## Ca2MnIrSi2 (space group P-4m2, no. 115)
r2SCAN meta-GGA results
V/N: 19.8 Å3/atom

## Mn3Fe6Ga3Ge2(001) surface (space group Pmmm, no. 47)
RPBE results
Ead of N using RPBE: -0.41 eV
Ead of O using RPBE: 0.01 eV
RPBE adsorption energy difference E_ads(N) − E_ads(O): -0.42 eV

## LaIr3 (space group Pm-3m)
GGA-PBE results
net spin moment: 0.00 Bohr magnetons per atom

## Ba2LuIn3O8 (space group Pmc21, no. 26)
r2SCAN meta-GGA results
net spin moment: 0.00 Bohr magnetons per atom

## ordered NaMg0.5Zn0.5H3 (space group P21/c, no. 14)
r2SCAN meta-GGA results
V/N: 10.2 Å3/atom

## SiNF (space group R-3m, no. 166)
r2SCAN+D4 results
V/N: 11.4 Å3/atom

## Y2Th2Ni8H (space group P-4m2, no. 115), without spin polarization
r2SCAN meta-GGA results
E_f: -0.33 eV/atom

## TaC on nitride planes Al·Al·Al·Al·Al·Al·Al·Al·Al·Al·Al on GaN at −2.4% strain, In in channel plane 3
Our DFT code (PBE) results
remark: planes in order from the GaN
sheet density: 19.9 10¹²/cm²
mean height of the potential barrier: 2.14 eV
minimum buckling height of the nitride planes: 0.61 Å
2D electron gas depth: 5.98 Å
energy splitting between quantized subbands: 1.16 eV

## YTe5 (space group Fmm2, no. 42), without spin polarization
r2SCAN+rVV10 results
E_f: -0.59 eV/atom

## Ta4NbC4H (space group I4/m, no. 87)
r2SCAN meta-GGA results
E_f: -0.65 eV/atom

## LuAuSi (space group P-6m2, no. 187)
r2SCAN+rVV10 results
V/N: 18.8 Å3/atom
expt.: volume 18.79 Å³/atom (diffraction)

## SrAlSiH (space group P3m1, no. 156)
HSE06 hybrid DFT results
computed Eg^dir: 1.73 eV

## CoNiP (space group F-43m, no. 216)
r2SCAN meta-GGA results
V/N: 11.5 Å3/atom

## SiC (polytype 4H, dopant Al, dopant concentration 10^18.1/cm³, growth temp. 1350 °C, anion share 1)
Our DFT code (r2SCAN) results
remark: an upper limit
log₁₀ of the charge carried by compensating defects in e per cm³: 12

## CsAg(NO3)2 (space group C2/m)
HSE06 hybrid DFT results
computed E_gap: 4.49 eV

## Ta2NbCl7 (space group I4/m, no. 87)
r2SCAN+rVV10 results
V/N: 22.2 Å3/atom

## Be3Ga7AlI16 (space group P1)
r2SCAN meta-GGA results
ρ: 4.16 g/cm3
energy relative to competing phases: 58 meV atom⁻¹
cohesive energy: 2.53 eV/atom

## Sb impurity in Ag at 275 °C and +1.5 GPa
PBEsol barriers and modes in the five-frequency model results
remark: positive pressure is hydrostatic tension
log10 solute diff. coeff. (cm2/s): -15.16

## BaY2Au3Si3 (space group P-6m2)
GGA-PBE results
net spin moment: 0.00 Bohr magnetons per atom

## LuZrF7 (space group P-421m, no. 113)
r2SCAN meta-GGA results
V/N: 15.1 Å3/atom

## scandium orthoaluminate (space group R3c, no. 161)
r2SCAN+rVV10 results
E_f: -3.61 eV/atom

## C: diamond with 1 S, 2 Si and 1 H added, and 3 C removed, in charge state −1, structure d32ae6
Our DFT code (PBEsol) results
energy difference ΔE with respect to the starting configuration: -1.24 eV

## Ca3OsC (space group Pmmm, no. 47)
r2SCAN+rVV10 results
V/N: 25.9 Å3/atom

## Ce-doped {Ca11Tb1}[Hf7Mg1](Al7Si5)O48
GGA-PBEsol results
lattice parameter a of the host crystal: 12.354 Å

## LaPaO4(101) surface (space group P4/mmm, no. 123)
r2SCAN+rVV10 results
VBM depth below vacuum: 6.22 eV

## Li4(SO4)S (space group C2, no. 5)
r2SCAN meta-GGA results
ρ: 1.98 g/cm3
cohesive energy: 4.18 eV/atom

## Li3AlSe3 (space group Pm, no. 6)
r2SCAN meta-GGA results
ρ: 3.25 g/cm3
energy relative to competing phases: 39 meV atom⁻¹
cohesive energy: 3.57 eV/atom

## Cr5Ge3 (space group I4/mcm, no. 140)
r2SCAN meta-GGA results
largest atomic magnetic moment: 3.04 μB
μ_0M_s: 0.00 T
modulus of the electron spin polarization P(EF): 0.0 %

## ThCu2Si2 (space group I4/mmm, no. 139)
r2SCAN+rVV10 results
E_f: -0.61 eV/atom

## Be2InF7(001) surface (space group P21, no. 4), against: InP
HSE06, with the vacuum from r2SCAN+rVV10 results
IP (HSE06): 11.87 eV
EA (HSE06): 3.53 eV

## BAs with 10^17.9 beryllium dopant atoms per cubic centimetre, synthesized at 700 °C with the anion share set to 0.9
VASP (PBEsol) results
decimal logarithm of the hole number density per cubic centimetre: 17.77
base-10 logarithm of the equilibrium solubility in cm⁻³: 19.44
supersaturation in energy terms: -0.519 eV

## V8Al4C3N(0001) surface (space group P-3m1, no. 164)
r2SCAN meta-GGA results
specific surface energy: 2.53 J m-2